Simulation summary

CdMgS2 [P3m1, No. 156]
functional: HSE06@PBE
calculated direct gap E_g,dir: 2.830 eV

rock-salt LiCl
functional: DFT-PBEsol
calculated direct gap E_g,dir: 6.372 eV
measured: band gap 9.4 eV (NaCl structure)

Na2HgO2 [I4/mmm]
functional: HSE06@PBE
calculated direct gap E_g,dir: 3.196 eV

rock-salt CaS [Fm-3m, No. 225]
functional: DFT-PBE
calculated direct gap E_g,dir: 3.183 eV
measured: smallest direct gap 5.3 eV

AlScN2 [P-4m2, No. 115]
functional: HSEsol
calculated direct gap E_g,dir: 4.181 eV

B1 KCl
functional: DFT (LDA)
calculated direct gap E_g,dir: 5.093 eV
measured: band gap 8.5 eV (rock-salt, approximate)

B1 PbS
functional: GW (G0W0@PBE)
calculated direct gap E_g,dir: 0.766 eV
measured: smallest direct gap 0.41 eV (rocksalt, 300 K)

zinc-blende BP [F-43m]
functional: DFT-PBE
calculated direct gap E_g,dir: 3.428 eV
measured: BP (F-43m): smallest direct gap 4.25 eV (film, photo- and electroreflectance)